First-principles data

| Compound | Symmetry | System | Method | Remark | Result | measured |
|---|---|---|---|---|---|---|
| CrSrO2 | P4/mmm, no. 123 | Au at the Cr position, substitution level 1/8 | PBE | - | lattice constant a 4.038 Å; unit-cell edge length c 3.452 Å; doped-site bond distance d_avg, averaged over the 4 nearest neighbours 2.165 Å; relative variation of the volume per atom 2.384 % | - |
| HfZr | P-6m2 | (11-20) surface, 8.0 Å film | PBE | - | workfunction 3.1 eV | - |
| (11-20)-oriented Ge3SSeTe surface | P3m1, no. 156 | slab thickness = 4.0 Å | LDA | - | E_vac − E_VBM 5.0 eV | - |
| ordered Cd0.4Hg0.6Te | R3m, no. 160 | - | PET-OMat-S+D3(BJ) (machine-learned potential) | - | elastic stiffness c44 10.76 GPa | - |
| tetradymite-type Bi2Se2Te | - | - | rev-vdW-DF2 | - | cell volume per atom 32 Å^3/atom | volume 29.43 Å³/atom (diffraction) |
| Mg6SiSnGe | Imm2, no. 44 | - | PET-MAD-S 1.6 (machine-learned potential) | - | cell volume per atom 23 Å^3/atom | - |
| CrMoC2 | P-3m1, no. 164 | - | PBEsol | - | E_f 0.0 eV atom⁻¹ | - |
| rock-salt TaC | Fm-3m | (110) surface, 7.9 Å film | PBE | - | average nearest-neighbor distance ⟨d_NN⟩ 2.155 Å; slab thickness d between the centres of the outermost atoms 6.352 Å; minimum atomic pair distance r_min 2.096 Å | - |
| YLaH6O6 | P-6, no. 174 | - | MACE-MPA-0 (machine-learned potential) | - | Hill shear modulus 10.90 GPa; Young's modulus (Voigt–Reuss–Hill average) 31.03 GPa; highest zone-center phonon frequency of the computed cell 3689 1/cm; ΔH_mix relative to LaH3O3 (P63/m) and YH3O3 (P63/m) 8.795 meV/atom | - |
| ordered CdSe0.75S0.25 | P-43m, no. 215 | P at the S position, substitution level 1/4 | BLYP+D3 | doubtful: it includes the strain energy of another functional's geometry | substitution energy 2.3 eV | - |
| cubic InAgCs2Cl6 | - | - | LDA | - | theoretical bandgap energy 0.8 eV | - |
| ordered CdTe0.75Se0.25 | P-43m, no. 215 | - | Stillinger-Weber (force field) | - | elastic Debye temperature θ_D 202.2 K | - |